Calculated properties

crystal, space group, case, method, remark, result, lab value
ZnGa2O4, I41/amd, "Au substituting for Zn, 1 in 4", DFT (PBEsol), -, theoretical maximum gap around the Fermi energy 0.709 eV; theoretical electronic gap between occupied and empty levels 0.000 eV, -
hexagonal InGa2N3, "P63mc, hexagonal", -, DFT (r2SCAN), -, theoretical maximum gap around the Fermi energy 0.986 eV; theoretical electronic gap between occupied and empty levels 0.986 eV, -
Mg4H2O5, P-3m1, "neutral O vacancy (site 2 of 3), 44-atom cell", r2SCAN0, -, theoretical maximum gap around the Fermi energy 7.962 eV; theoretical electronic gap between occupied and empty levels 7.962 eV, -
ZnTiO3, Pna21, -, hybrid DFT (HSE06), -, theoretical maximum gap around the Fermi energy 4.488 eV; theoretical electronic gap between occupied and empty levels 4.488 eV, ZnTiO3 (R-3): band gap = 3.06 eV
orthorhombic magnesium chromate(VI), "Cmcm, orthorhombic", -, DFT (LDA), -, theoretical maximum gap around the Fermi energy 2.264 eV; theoretical electronic gap between occupied and empty levels 2.264 eV, -
monoclinic ordered Ge0.5Si0.5O2, "P21, monoclinic", -, HSE06@PBE, -, theoretical maximum gap around the Fermi energy 5.875 eV; theoretical electronic gap between occupied and empty levels 5.875 eV, -
tetragonal ordered Sn0.5Ge0.5O2, "P-421m, tetragonal", "Ag_Sn center, 1 in every 4 substituted", DFT (PBEsol), doubtful, theoretical maximum gap around the Fermi energy 0.284 eV, -
α-PbO2-type germanium(IV) oxide, -, -, HSEsol, -, theoretical maximum gap around the Fermi energy 3.776 eV; theoretical electronic gap between occupied and empty levels 3.776 eV, "GeO2 (rutile, P42/mnm): band gap = 4.68 eV"
orthorhombic Be3ZnO4, "Amm2, orthorhombic", -, DFT (PBEsol), -, theoretical maximum gap around the Fermi energy 3.514 eV; theoretical electronic gap between occupied and empty levels 3.514 eV, -
tetragonal ordered Sn0.5Si0.5O2, "P-421m, tetragonal", "Nb_Sn center, 1 in every 4 substituted", revTPSS, -, theoretical maximum gap around the Fermi energy 1.757 eV; theoretical electronic gap between occupied and empty levels 0.491 eV, -
orthorhombic Sc2GaN3, "Cmc21, orthorhombic", "Cd_Sc center, 1 in every 12 substituted", DFT (PBE), -, theoretical maximum gap around the Fermi energy 1.455 eV; theoretical electronic gap between occupied and empty levels 0.000 eV, -
cubic perovskite strontium metasilicate, -, "Sb_Si center, 1 in every 8 substituted", hybrid DFT (HSE06), -, theoretical maximum gap around the Fermi energy 2.108 eV; theoretical electronic gap between occupied and empty levels 0.329 eV; net spin magnetic moment per cell 0.986 μ_B; maximum atom-resolved spin moment 0.355 μ_B, -
AgAlS2, P3m1, -, B3LYP, "doubtful: the step to a band edge, which was taken from another method's bands, may not hold here", theoretical maximum gap around the Fermi energy 3.310 eV; theoretical electronic gap between occupied and empty levels 3.310 eV, "AgAlS2 (chalcopyrite, I-42d): band gap = 3.13 eV"
orthorhombic ordered Sn0.75Si0.25O2, "Cmmm, orthorhombic", -, mBJ, -, theoretical maximum gap around the Fermi energy 2.553 eV; theoretical electronic gap between occupied and empty levels 2.553 eV, -
baddeleyite (zirconium(IV) oxide), -, "Ti_Zr center, 1 in every 8 substituted", hybrid DFT (HSE06), -, theoretical maximum gap around the Fermi energy 4.628 eV; theoretical electronic gap between occupied and empty levels 4.628 eV, undoped ZrO2 (P21/c): band gap = 5.5 eV
alpha-trisilicon tetranitride, "P31c, trigonal", "Vac_N^0 center (site 4 of 4), simulation box of 28 atoms", DFT (PBEsol), -, theoretical maximum gap around the Fermi energy 2.775 eV; theoretical electronic gap between occupied and empty levels 0.000 eV, "undoped Si3N4 (P31c): optical gap = 5.6 eV (powder, diffuse reflectance edge)"